PBE+D3(BJ) predicts that a freestanding sheet of Sb2 Se2 Te1 (R$\bar{3}$m) (layer count 2) has a calculated minimum direct band gap of 0.456 eV. PBE0 predicts that the (110) surface of GeSiO4 (I41md) (4.3 Å film) has a calculated minimum direct band gap of 5.770 eV. Measurements on bulk SiO2 (P42/mnm) find an optical gap of 8.75 eV (single crystal, 290 K, optical absorption threshold). GGA-PBEsol predicts that a (010)-oriented surface of silica (Cc) (t$_{film}$ = 13.1 Å) has a calculated minimum direct band gap of 1.607 eV. As measured, SrCl2 (Fm-3m) has a band gap of 7.5 eV (Cl K and L2). HSE06@PBE predicts that fluorite-type strontium chloride (Fm$\bar{3}$m) has a calculated minimum direct band gap of 6.843 eV. In the lab, bulk TiO2 (rutile, P42/mnm) shows a smallest direct gap of 3.2 eV. HSE06 predicts that the (001) surface of rutile TiO2 (P42/mnm) (4.4 Å film) has a calculated minimum direct band gap of 3.068 eV. HSE06 gives a (11$\bar{2}$0)-oriented surface of Al2 N1 P1 (P3m1) (t$_{film}$ = 3.5 Å) a calculated minimum direct band gap of 3.692 eV. As measured, bulk CsI (Pm-3m) has a band gap of 6.2 eV. HSE06@PBE predicts that a (110)-oriented surface of CsCl-type cesium iodide (t$_{film}$ = 13.2 Å) has a calculated minimum direct band gap of 4.235 eV. r²SCAN gives the (100) surface of CsRbO2 (Imm2) (8.4 Å film) a calculated minimum direct band gap of 1.416 eV. Experiment gives bulk WO3 (P21/c) a smallest direct gap of 3.5 eV (direct optical gap, photoelectrochemical). vdW-DF-cx predicts that a (100)-oriented surface of tetragonal tungsten trioxide (P4/ncc) (t$_{film}$ = 13.1 Å) has a calculated minimum direct band gap of 1.052 eV. PBE+D3(BJ) gives a sheet of LuVAs2Cl2 (Pm) (1 layer) a calculated minimum direct band gap of 0.530 eV. Experimentally, SnSe2 (P-3m1) has a smallest direct gap of 1.62 eV (optical measurement). HSE06@PBE gives 1T-tin diselenide (P$\bar{3}$m1) a calculated minimum direct band gap of 1.465 eV. LDA gives a (11$\bar{2}$0)-oriented surface of alpha-germanium telluride (t$_{film}$ = 16.9 Å) a calculated minimum direct band gap of 0.654 eV. LDA predicts that a sheet of CdPbO2 (P4mm) (1 layer) has a calculated minimum direct band gap of 2.874 eV. In experiments on bulk AgGaS2 (chalcopyrite, I-42d), the band gap is 2.63 eV (direct). HSE06@PBE gives a (110)-oriented surface of chalcopyrite silver gallium sulfide (I$\bar{4}$2d) (t$_{film}$ = 4.1 Å) a calculated minimum direct band gap of 3.719 eV. rev-vdW-DF2 gives a (11$\bar{2}$0)-oriented surface of ordered Sn$_{0.25}$Si$_{0.25}$Ge$_{0.5}$ (P3m1) (hydrogen-terminated film, 8.3 Å thick) a calculated minimum direct band gap of 1.488 eV. HSE06@PBE predicts that a (11$\bar{2}$0)-oriented surface of Al1 As1 In1 P1 (R3m) (t$_{film}$ = 6.2 Å) has a calculated minimum direct band gap of 1.142 eV. As measured, bulk PbSeO3 (P21/m) has a band gap of 3.17 eV. HSE06@PBE predicts that a sheet of PbSeO3 (P21/m) (2 layers) has a calculated minimum direct band gap of 4.420 eV. In the lab, bulk RbBr (rock salt, Fm-3m) shows a band gap of 7.2 eV (mostly low-temperature values). LDA predicts that the (110) surface of rock-salt RbBr (Fm-3m) (7.3 Å film) has a calculated minimum direct band gap of 3.748 eV. HSE06@PBE predicts that a freestanding sheet of Mo2 S5 Se3 W2 (Cm) (layer count 2) has a calculated minimum direct band gap of 1.595 eV. Experimentally, BP (F-43m) has a smallest direct gap of 4.25 eV (film, photo- and electroreflectance). HSE06 gives zinc blende boron phosphide (F$\bar{4}$3m) a calculated minimum direct band gap of 4.413 eV. HSE03 gives a (100)-oriented surface of Al6 As2 P3 Sb1 (C2) (t$_{film}$ = 6.0 Å) a calculated minimum direct band gap of 0.468 eV. rev-vdW-DF2 gives a freestanding sheet of Cl1 Cu1 Te2 (P2$_{1}$/c) (layer count 3) a calculated minimum direct band gap of 0.698 eV. In the lab, Si (Fd-3m) shows a smallest direct gap of 3.29 eV (at 300 K, by electroreflectance, on a single crystal). r²SCAN gives a (001)-oriented surface of diamond cubic silicon (hydrogen-terminated film, 16.3 Å thick) a calculated minimum direct band gap of 1.123 eV. HSE06@PBE gives Ge1 Si2 (Imm2) a calculated minimum direct band gap of 1.677 eV. As measured, MgTa2O6 (P42/mnm) has an optical gap of 4.28 eV (at an unstated temperature, from the absorption edge in transmission, on a single crystal). PBE0@PBE predicts that the (001) surface of MgTa2O6 (P42/mnm) (13.8 Å film) has a calculated minimum direct band gap of 5.413 eV. Experiment gives bulk GaAs0.2Sb0.8 (alloy, F-43m) a band gap of 0.68 eV (polycrystal, 300 K, optical). revPBE predicts that the (100) surface of Ga5AsSb4 (I-4m2) (4.3 Å film) has a calculated minimum direct band gap of 0.854 eV. As measured, Cd0.2Zn0.8Se (alloy, zincblende, F-43m) has a band gap of 2.37 eV (film, 300 K, spectroscopic ellipsometry). rev-vdW-DF2 gives a (11$\bar{2}$0)-oriented surface of ordered Cd$_{0.2}$Zn$_{0.8}$Se (R3m) (t$_{film}$ = 8.2 Å) a calculated minimum direct band gap of 1.582 eV. PBE0+D3(BJ) predicts that Br3 F3 Sc2 (R3) has a calculated minimum direct band gap of 5.408 eV. PBEsol+D3(BJ) gives Bi3SbTe6 (Pm) a calculated minimum direct band gap of 0.309 eV. PBE+D3 predicts that the (11-20) surface of In4GaP2As3 (R3m) (6.3 Å film) has a calculated minimum direct band gap of 0.720 eV. HSE06@PBE gives a freestanding sheet of Ga1 Se3 Y1 (P3m1) (number of layers: 1) a calculated minimum direct band gap of 0.853 eV. LDA predicts that Sb4Se3Te3 (Pm) has a calculated minimum direct band gap of 0.550 eV.